orthorhombic manganese silicon nitride (MnSiN2) (space group Pna2_1), under biaxial strain of +1% in the (010) plane by DFT (LDA) => largest local magnetic moment (spin contribution) 4.118 Bohr magnetons
monoclinic Cd5HgSe3Te3 (space group Cm) by CHGNet 0.3.0 (machine-learned potential) => average volume per atom 33 Å³ per atom
orthorhombic Ti2N2ClBr (space group Pmm2) by MACE-MPA-0+D3(BJ) (machine-learned potential) => average volume per atom 17 Å³ per atom
rhombohedral Rb2ClI (space group R-3m) by DFT (LDA) => average volume per atom 38 Å³ per atom
2H-CuAlO2 (space group P63/mmc) by DFT-PBEsol => average volume per atom 10 Å³ per atom; vs experiment: volume = 9.99 Å³/atom (diffraction)
monoclinic Ni3Cu3Sn2 (space group Pm), -3% uniaxial strain parallel to [100] by MACE-MPA-0 (machine-learned potential) => average volume per atom 13 Å³ per atom
trigonal WCrRu2N4 (space group P3m1) by DFT-PBEsol (remark: not the ground state) => net magnetization 0.2 μ_B/atom
monoclinic AlVAs2I2 (space group Cm), -3% uniaxial strain parallel to [010] by PBE+D3(BJ) => net magnetization 0.1 μ_B/atom